Calculated properties

rhombohedral LuFe2O4 (space group No. 166) | RPBE | Fe spin magnetic moment ms 3.42 Bohr magnetons
cubic Fe3Si (triiron silicide) (space group No. 225) | optB86b-vdW | Fe spin magnetic moment ms 2.52 Bohr magnetons; vs experiment: ordered moment = 1.2 μB (for Fe)
spinel zinc iron oxide (space group No. 227) | revPBE | Fe spin magnetic moment ms 3.69 Bohr magnetons | O spin magnetic moment ms 0.08 Bohr magnetons; vs experiment: ordered moment = 4 μB (for Fe, 4.2 K)
cubic PrFe4P12 (space group No. 204) | BLYP (remark: 4f moments left out) | Fe spin magnetic moment ms 0.00 Bohr magnetons
KFeO2 (space group Pbca) | optB88-vdW | Fe spin magnetic moment ms 3.17 Bohr magnetons; vs experiment: ordered moment = 3.91 μB (for Fe)
B20 FeGe (space group P213) | revPBE | Fe spin magnetic moment ms 1.20 Bohr magnetons; vs experiment: ordered moment = 1 μB (cubic B20, for Fe, quoted from earlier work)
hercynite (ferrous aluminate) | revPBE | Fe spin magnetic moment ms 3.19 Bohr magnetons
kamiokite (Fe2Mo3O8) | vdW-DF-cx | Fe spin magnetic moment ms 3.27 Bohr magnetons | Mo spin magnetic moment ms 0.07 Bohr magnetons; vs experiment: ordered moment = 4.6 μB (for Fe, 4.2 K, neutron powder diffraction)
orthorhombic CuFe2S3 | MS2 | Fe spin magnetic moment ms 3.14 Bohr magnetons; vs experiment: ordered moment = 3.2 μB (orthorhombic cubanite, single crystal, for Fe, neutron diffraction)
γ′-Fe4N (space group Pm-3m) | r2SCAN0 | Fe spin magnetic moment ms 3.24 Bohr magnetons; vs experiment: ordered moment = 2.01 μB (γ' antiperovskite, for Fe, face-centre site Fe II)
L12 Fe3Pt | HSEsol | Fe spin magnetic moment ms 3.31 Bohr magnetons | Pt spin magnetic moment ms 0.30 Bohr magnetons; vs experiment: ordered moment = 2.7 μB (Cu3Au type, for Fe, 4.2 K, atomically ordered), ordered moment = 0.5 μB (Cu3Au type, for Pt, 4.2 K, atomically ordered)
triclinic Fe2B2O5 (iron(II) pyroborate) (space group No. 2) | B3LYP | Fe spin magnetic moment ms 3.41 Bohr magnetons
BaFeSi4O10 (space group P4/ncc) | BEEF-vdW | Fe spin magnetic moment ms 3.38 Bohr magnetons
rhombohedral BiFeO3 (space group R3c) | PBE+U | Fe spin magnetic moment ms 3.79 Bohr magnetons; vs experiment: ordered moment = 3.9 μB (for Fe, give or take 0.2, including the spin that spreads onto neighbouring oxygen, at 5 K, by inelastic neutron scattering, on a single crystal)
pyrite FeS2 (space group Pa-3) | optB86b-vdW | Fe spin magnetic moment ms 0.00 Bohr magnetons
monoclinic Fe4Al13 | r2SCAN+D4 | Fe spin magnetic moment ms 1.26 Bohr magnetons
o-Fe7C3 (space group No. 62) | optB86b-vdW | Fe spin magnetic moment ms 1.82 Bohr magnetons
Fe3Al (space group Fm-3m) | B3LYP | Fe spin magnetic moment ms 2.95 Bohr magnetons; vs experiment: ordered moment = 2.2 μB (for Fe, Fe site with eight Fe neighbours)
elpasolite cesium sodium iron chloride | optB88-vdW | Fe spin magnetic moment ms 3.84 Bohr magnetons; vs experiment: ordered moment = 3.4 μB (for Fe, 1.5 K, neutron powder diffraction)
CsCl-type iron monoaluminide | revPBE+D3 | Fe spin magnetic moment ms 0.70 Bohr magnetons; vs experiment: ordered moment = 0 μB (for Fe)
hexagonal Fe2P (diiron phosphide) (space group No. 189) | r2SCAN0 | Fe spin magnetic moment ms 3.23 Bohr magnetons; vs experiment: ordered moment = 2.2 μB (for Fe, the largest, at the site with five P neighbours, by neutron diffraction)
spinel iron thiochromite | vdW-DF2 | Fe spin magnetic moment ms 3.06 Bohr magnetons | Cr spin magnetic moment ms 2.65 Bohr magnetons; vs experiment: ordered moment = 3.69 μB (for Fe, 4 K, neutron powder diffraction), ordered moment = 2.9 μB (for Cr, 4.2 K, neutron powder diffraction)
inverse spinel ferrous orthotitanate (space group No. 74) | r2SCANh | Fe spin magnetic moment ms 3.44 Bohr magnetons; vs experiment: Fe2TiO4 (phase not stated): ordered moment = 4.2 μB (for Fe, 4.2 K)
monoclinic FeTe2O5Br (space group No. 14) | r2SCAN0 | Fe spin magnetic moment ms 4.05 Bohr magnetons; vs experiment: ordered moment = 4.02 μB (single crystal, for Fe, amplitude of incommensurate modulated moment, combined 1.8 K and 5 K data, neutron diffraction)